Calculated properties

TlNbS3 (No. 62) was studied in r²SCAN+rVV10, where its volume equals 22.9 Å³ per atom. Within r²SCAN+U, Cu2HgO4 (I41/a) (no spin) is found to have a volume of 11.1 Å³ per atom. Within r²SCAN, Se2S (No. 5) is found to have a volume of 28.6 Å³ per atom. Ba2AlTaO6 (barium aluminum tantalate) (No. 225) was studied in r²SCAN, where its volume equals 12.7 Å³ per atom. Sc3AlTe6 (No. 146) was studied in r²SCAN, where its volume equals 29.7 Å³ per atom. Within r²SCAN, ordered In0.5Al0.5S (No. 140) is found to have a volume of 23.3 Å³ per atom. In2W3O12 (indium(III) tungstate) (No. 6) was studied in r²SCAN, where its volume equals 21.2 Å³ per atom. In experiments on In2W3O12 (Pbcn), the volume is 18.38 Å³/atom (diffraction). Within r²SCAN, Ta5Nb4Ni28 (No. 12) is found to have a volume of 12.0 Å³ per atom. Within r²SCAN, BaZnSiO4 (barium zinc orthosilicate) (No. 33) is found to have a volume of 14.6 Å³ per atom. ThHO (No. 216) was studied in r²SCAN, where its volume equals 14.4 Å³ per atom. K2Cu3Se3 (No. 12) was studied in r²SCAN+rVV10, where its volume equals 22.7 Å³ per atom.